crystal, symmetry, case, theory, remark, calculated band gap [eV], experimental value
HZO(100), Pmmn, 5.4 Å thin film, HSE06@PBE, -, 4.43, -
SnHf2GeO8, Immm, -, HSE06@PBE, -, 3.84, -
Pb3STe2, I4/mmm, "(100) surface, 8.9 Å film", r²SCAN, -, 0.92, -
ZnB2CSi, Pmn21, -, LDA, -, 0.00, -
HfS2, I-42d, "(110) surface, 7.8 Å film", PBE0@PBE, "doubtful: the cells may differ in a second way, such as a distortion that only some of them made, so their differences needn't come from the stated change", 3.55, "bulk HfS2 (CdI2-type layered hexagonal, P-3m1): band gap 2.01 eV (single crystal, 300 K, optical absorption)"
B1 aluminum nitride, -, -, r²SCAN, -, 5.56, "AlN (phase not stated): band gap 6.2 eV (298 K, second group's measurement, ±0.1 eV, optical absorption)"
InGaAl2N4, P3m1, "(11-20) surface, 4.9 Å film", LDA, -, 0.89, -
Al2GaSb2As(100), Imm2, 4.3 Å thin film, HSE06@PBE, -, 2.17, -
Sc4SeTe5, Cm, "sheet, 1 layer thick", HSEsol, -, 0.98, -
InScN2, Pmmn, -, LDA, -, 1.68, -
GaScIn2O6, R3, -, HSE06, -, 4.01, -
Al2GaIn2P5(11-20), R3m, 6.0 Å thin film, HSE06+D3(BJ), -, 1.31, -
half-Heusler SnAuSc(110), F-43m, 4.6 Å thin film, PBE, -, 0.38, -
tin(IV) sulfide(110), I-42d, 10.2 Å thin film, HSE06@PBE, -, 2.60, "bulk SnS2 (CdI2 type, berndtite, P-3m1): band gap 2.2 eV"
Al2InScN4(11-20), R-3m, 4.6 Å thin film, PBE, -, 0.00, -
cubic lanthanum aluminum oxide, -, -, RPBE, -, 3.56, LaAlO3 (amorphous): band gap 5.6 eV
SnNaP(11-20), P63mc, 5.8 Å thin film, HSE06@PBE, -, 1.45, "bulk SnNaP (P63mc): optical gap 0.95 eV (from a Tauc plot for an indirect gap, at an unstated temperature, by diffuse reflectance)"
CuNiSb2(10-10), P-3m1, 3.5 Å thin film, AM05, -, 0.00, -
NiIrGeSi(100), Pmn21, 3.5 Å thin film, WC, -, 0.00, -
ZrO2, P42/nmc, "(100) surface, 3.6 Å film", PBE, -, 3.57, "bulk ZrO2 (tetragonal, P42/nmc): band gap 5.8 eV"
CoNiGeSi, Pmc21, "(010) surface, 11.6 Å film", r²SCAN, -, 0.00, -
SnAlSrH(11-20), P3m1, 8.9 Å thin film, HSE06, -, 0.79, -
rock-salt rubidium bromide(110), -, 19.4 Å thin film, PBE0@PBE, -, 5.71, bulk RbBr (Fm-3m): band gap 7.2 eV
VMoTe4, Pmma, "sheet, 2-layer-thick film", LDA, -, 0.00, -
WNbB2(010), Amm2, 6.4 Å thin film, PBE, -, 0.00, -
SnPb2S2Se(010), Cm, 6.4 Å thin film, PBE0@PBE, -, 1.75, -
BiCoTi, F-43m, -, LDA, -, 0.92, -
yttrium orthoaluminate, R-3c, -, HSEsol, -, 6.68, -
Al3PAs2, P3m1, "(11-20) surface, 4.0 Å film", HSE06, -, 2.79, -
chalcopyrite copper indium sulfide(110), I-42d, 3.9 Å thin film, PBEsol, -, 1.39, "bulk CuInS2 (chalcopyrite, I-42d): band gap 1.5 eV (298 K)"
Sn2Pd2TiZr, P-4m2, -, PBEsol, -, 0.49, -
β-gallium(II) sulfide, -, -, PBE+D3(BJ), -, 1.56, band gap 2.5 eV